InPtSn (F-43m) / DFT (r2SCAN) / average volume per atom: 22 Å^3/atom
C8H16N2O2 (P21/c) / r2SCAN+rVV10 / average volume per atom: 8 Å^3/atom
CoFe2Pt6 (Fmmm) / DFT (r2SCAN) / average volume per atom: 14 Å^3/atom
Cd2HfNa3O6 (C2/m) / DFT (r2SCAN) / average volume per atom: 13 Å^3/atom
Ga4LaPd2Ru (R-3m) / DFT (r2SCAN) / average volume per atom: 18 Å^3/atom
ordered Sn0.5Ge0.5Te0.5Se0.5 (R3m) / r2SCAN+rVV10 / average volume per atom: 30 Å^3/atom
Mg3FePd12 (P4/mmm) / DFT (r2SCAN) / average volume per atom: 15 Å^3/atom
Y5Rh5Ga (Cmcm) / DFT (r2SCAN) / average volume per atom: 21 Å^3/atom
Ir3Zr5 (P63/mcm) / DFT (r2SCAN) / average volume per atom: 19 Å^3/atom [measured: Ir3Zr5 (P6122): volume 20.09 Å³/atom (diffraction)]
Br6KNa2Pu (R3) / r2SCAN+U / average volume per atom: 34 Å^3/atom
V7Os (I4/mmm) / DFT (r2SCAN) / average volume per atom: 13 Å^3/atom
antiperovskite CFe3Sn / DFT (r2SCAN) / average volume per atom: 12 Å^3/atom
CoFeIrV (Pmmm) / DFT (r2SCAN) / average volume per atom: 12 Å^3/atom
BaO6SnSrZr (F-43m) / DFT (r2SCAN) / average volume per atom: 14 Å^3/atom
F6KTl3 (P21/c) / DFT (r2SCAN) / average volume per atom: 19 Å^3/atom
C15H8F2O (Pmn21) / r2SCAN+rVV10 / average volume per atom: 11 Å^3/atom